Simulation summary

According to r²SCAN+D3(BJ)-ATM, V₅S₄ (No. 87) has a volume of 13.8 Å^3/atom. Experiment gives it a volume of 14.47 Å³/atom (diffraction).